DFT results

[r2SCAN meta-GGA] tetragonal Co₄Zn₅ intermetallic (I4/mmm): incompressibility = 135 GPa
[HSE06 hybrid DFT] tetragonal Ba₃Ti₂S₆ (barium titanium sulfide) (I4/mmm): site magnetic moment (max.) = 0.75 Bohr magnetons, magnetic polarization J = 0.00 T, FM stabilisation energy against the most favourable competing order = -22 meV per magnetic atom
[r2SCAN+rVV10] orthorhombic PbCrO₄ (lead chromium oxide) (Pnma), (102) surface plane, spin-restricted: surface energy σ = 0.5 J m-2
[r2SCAN meta-GGA] tetragonal TaVO₅ (tantalum vanadium oxide) (P4/n): atomic volume = 13 A^3/atom; vs experimental value: TaVO5 (Pnma): volume = 16.19 Å³/atom (diffraction)